Computed values

CuNi3Ru4 in P2/m, monoclinic / HSE06 / density of states within about 0.4 eV of the Fermi energy: 0.822 states/eV per atom
Au2SnSrZn in I-4m2, tetragonal / r²SCAN+SOC / density of states within about 0.4 eV of the Fermi energy: 0.425 states/eV per atom
Al2AuCaPt in P4/nmm, tetragonal, neutral Ca vacancy (V_Ca), cell size N_atoms = 30 / HSEsol / density of states within about 0.4 eV of the Fermi energy: 0.420 states/eV per atom
As2AuTi6 in P31m, trigonal / PBEsol / density of states within about 0.4 eV of the Fermi energy: 0.776 states/eV per atom
GdPd2Ga3 in P6/mmm / SOGGA / density of states within about 0.4 eV of the Fermi energy: 0.433 states/eV per atom / electron spin polarization in an energy window around EF: -14.47 % / largest single-site spin moment (m_max): 6.808 μ_B
W2N3 in P63/mmc, B substituting for N (3-fold site), 1 in 24 / rVV10 / density of states within about 0.4 eV of the Fermi energy: 0.248 states/eV per atom
BaZnGa in P63/mmc, Sr substituting for Ba, 1 in 8 / LDA / density of states within about 0.4 eV of the Fermi energy: 0.845 states/eV per atom
Y4O in Pm-3m / HISS / density of states within about 0.4 eV of the Fermi energy: 1.097 states/eV per atom
Al10MoNi in R-3, rhombohedral, Pd at the Ni position (Pd_Ni), 1-in-4 replacement / HSE06 / density of states within about 0.4 eV of the Fermi energy: 0.388 states/eV per atom
nickel(II) chromite (NiCr2O4) in I41/amd, tetragonal / r²SCAN / density of states within about 0.4 eV of the Fermi energy: 0.638 states/eV per atom / electron spin polarization in an energy window around EF: -18.37 % / largest single-site spin moment (m_max): 2.874 μ_B [observed: NiCr2O4 (Fddd): ordered moment 1.83 μB (for Ni, 2 K, neutron powder diffraction)]
LuNi4Cd in F-43m / BEEF-vdW / density of states within about 0.4 eV of the Fermi energy: 0.846 states/eV per atom
Pt7Sc3Si4 in P-1, triclinic, Hf at the Sc position (Hf_Sc) (16-fold site), 1-in-6 replacement / HSE06 / density of states within about 0.4 eV of the Fermi energy: 0.312 states/eV per atom
Cu2Ge in P4/nmm, tetragonal / SCAN+rVV10 / density of states within about 0.4 eV of the Fermi energy: 0.324 states/eV per atom
SnGe3 in P-1, Pb substituting for Sn (next to 2 Ge and 2 Sn), 1 in 8 / BEEF-vdW / density of states within about 0.4 eV of the Fermi energy: 0.088 states/eV per atom
N3Ti2Zr in P-3m1, trigonal, P at the N position (P_N) (site 2 of 4), 1-in-24 replacement / AM05 / density of states within about 0.4 eV of the Fermi energy: 0.385 states/eV per atom
MoNbS6W in P3m1, trigonal / r²SCAN+SOC / density of states within about 0.4 eV of the Fermi energy: 0.251 states/eV per atom
CrFeNb2Ru2 in C2/m, monoclinic / PBEsol / density of states within about 0.4 eV of the Fermi energy: 1.113 states/eV per atom / electron spin polarization in an energy window around EF: -6.82 % / largest single-site spin moment (m_max): 1.310 μ_B / excess enthalpy over a mechanical mixture of R-3m Nb2CrFe3 and R-3m Nb2CrRu3: -4.686 meV atom⁻¹
famatinite-type AsCu3Se4, vanadium at the Cu position (site 2 of 2), 6.67% V substitution / LDA / density of states within about 0.4 eV of the Fermi energy: 0.386 states/eV per atom
purple gold (AuAl2), Cu at the Al position (Cu_Al), 1-in-32 replacement / r²SCAN (remark: doubtful) / density of states within about 0.4 eV of the Fermi energy: 0.331 states/eV per atom
Mg7In in Fm-3m, Pb substituting for In, 1 in 8 / HSEsol / density of states within about 0.4 eV of the Fermi energy: 0.358 states/eV per atom
Au2CoInPd in P3m1, trigonal / PBEsol / density of states within about 0.4 eV of the Fermi energy: 0.948 states/eV per atom / largest single-site spin moment (m_max): 1.887 μ_B
AlCu2Zr5 in C2/m, monoclinic, Ga at the Al position (Ga_Al), 1-in-4 replacement / r²SCAN / density of states within about 0.4 eV of the Fermi energy: 0.815 states/eV per atom
RhTi3Zn2 in P4mm, tetragonal / PBEsol / density of states within about 0.4 eV of the Fermi energy: 0.770 states/eV per atom
NiAs-type PtSn in P63/mmc, hexagonal, Ge at the Sn position (Ge_Sn), 6.25% Ge substitution / v2-sregTM / density of states within about 0.4 eV of the Fermi energy: 0.356 states/eV per atom
Se4Ti5 in I4/m, tetragonal / LDA / density of states within about 0.4 eV of the Fermi energy: 0.799 states/eV per atom
AlCr2Fe4Ga in P-4m2, tetragonal / optPBE-vdW (remark: doubtful) / density of states within about 0.4 eV of the Fermi energy: 0.921 states/eV per atom / electron spin polarization in an energy window around EF: -15.03 % / largest single-site spin moment (m_max): 2.372 μ_B
YRhAuAg in Pmmm, Cd substituting for Ag, 1 in 8 / r²SCAN-L / density of states within about 0.4 eV of the Fermi energy: 0.329 states/eV per atom
MoW7 in Im-3m, cubic / optB88-vdW / density of states within about 0.4 eV of the Fermi energy: 0.514 states/eV per atom
RuSn2 in I4/mcm, tetragonal, Mg at the Sn position (Mg_Sn), 1-in-16 replacement / HSE06 / density of states within about 0.4 eV of the Fermi energy: 0.468 states/eV per atom
AuPd14Zr in P4/mmm, tetragonal / r²SCAN+SOC / density of states within about 0.4 eV of the Fermi energy: 1.139 states/eV per atom
BiPd5Zn in P4/mmm, tetragonal / r²SCAN+SOC / density of states within about 0.4 eV of the Fermi energy: 0.527 states/eV per atom
scandium monogermanide (ScGe) in C2/c, monoclinic / PBEsol / density of states within about 0.4 eV of the Fermi energy: 0.510 states/eV per atom